First-principles data

InNbO₃ (space group I4₁md)
functional: DFT-r2SCAN
computed band gap: 0.17 eV

Sr₈BiAl₁₁O₂₄Se₂ (space group P4̄)
functional: DFT-HSE06
computed band gap: 3.84 eV

MgP₄ (space group P2₁/c)
functional: DFT-r2SCAN
computed band gap: 0.77 eV

HfMo₂O₈ (space group P2₁3)
functional: DD-r2SCANH with spin-orbit coupling
computed band gap: 6.36 eV

Ag₂SiSe₂S (space group Cmc2₁)
functional: DFT-HSE06
computed band gap: 1.72 eV

Ag₂CdIn₂S₅ (space group C222₁)
functional: DFT-r2SCAN
computed band gap: 0.90 eV

orthorhombic NdFeO₃
functional: DFT-HSE06
remark: 4f levels left out
computed band gap: 3.63 eV
experiment: optical gap 2.06 eV (orthorhombic)

HgGa4Sb4Te (space group R3m)
functional: DFT-HSE06
computed band gap: 0.56 eV

W₃Mn₂₀C₆ (space group R3̄m)
functional: DFT-r2SCAN
computed band gap: 0.00 eV

DySeF (space group Pnma), start: r²SCAN
functional: GW (G₀W₀@r2SCAN)
remark: 4f levels left out
computed band gap: 4.77 eV

ordered Ba₀.₈₇₅Ca₀.₁₂₅Ta₄O₁₁ (space group P312)
functional: DFT-HSE06
computed band gap: 5.01 eV

BaSb2S4 (space group P21/c)
functional: DFT-HSE06
computed band gap: 2.17 eV

ordered Cd₀.₀₆₂₅Zn₀.₉₃₇₅O (space group Cm)
functional: B3LYP
computed band gap: 2.63 eV

monoclinic double perovskite Sr₂CaMoO₆
functional: DFT-HSE06
computed band gap: 3.78 eV
experiment: optical gap 2.7 eV (at room temperature, from the onset of optical absorption)

Li₄As₂O₇ (space group P1̄)
functional: DD-r2SCANH with spin-orbit coupling
computed band gap: 8.42 eV

Sc₆TeSe₅ (space group C2/m)
functional: DFT-r2SCAN
computed band gap: 0.00 eV

BiP₅ (space group P1̄), start: HSE06
functional: GW (G₀W₀@HSE06)
computed band gap: 0.35 eV

ScInTe₃ (space group C2/m)
functional: G0W0 with spin-orbit coupling
computed band gap: 0.91 eV

In₂ThSe₃ (space group P2₁/m)
functional: DFT-HSE06
computed band gap: 1.41 eV

Sr₄Hf₃O₁₀ (space group I4/mmm)
functional: DD-r2SCANH with spin-orbit coupling
computed band gap: 6.46 eV

Mg₇Al₂₂O₄₀ (space group Cm)
functional: DFT-HSE06
computed band gap: 5.60 eV

Sr14Sn3As12 (space group R3)
functional: DFT-HSE06
computed band gap: 1.48 eV

BaLaAlO4 (space group P212121)
functional: DD-RSH-CAM with spin-orbit coupling
computed band gap: 7.44 eV

ordered Mg₁.₈₇₅Hg₀.₁₂₅C (space group F4̄3m)
functional: r2SCANh
computed band gap: 1.68 eV